Simulation summary

When ordered InP$_{0.6}$Sb$_{0.4}$ in Cm (+3.6% biaxial strain in (001), no Poisson relaxation) is calculated with r2SCAN+rVV10, the strain energy per atom is 28.75 meV per atom and the direction-averaged in-plane stress σ$_{ip}$ (positive for tension) is 4.105 GPa.
We ran DFT (LDA) on CoPd in P$\bar{6}$m2 (uniaxial ε_[11$\bar{2}$0] = +2.4%, ε$_⊥$ = 0) and found that its total magnetic moment per atom is 1.10 Bohr magnetons per atom. In the lab, unstrained CoPd (alloy, Fm-3m) shows a saturation moment per atom of 1.165 μB (magnetic induction).
When Cd$_5$ZnO$_6$ in P$\bar{3}$m1 is calculated with DFT-PBEsol, the computed band-gap energy is 0.00 eV. Experiment gives Cd5ZnO6 (alloy, Fm-3m) an optical gap of 2.88 eV (film, optical absorption).
We ran SevenNet-0 (machine-learned potential) on WMo2N3 in C2/m and found that its bulk modulus B is 364 GPa.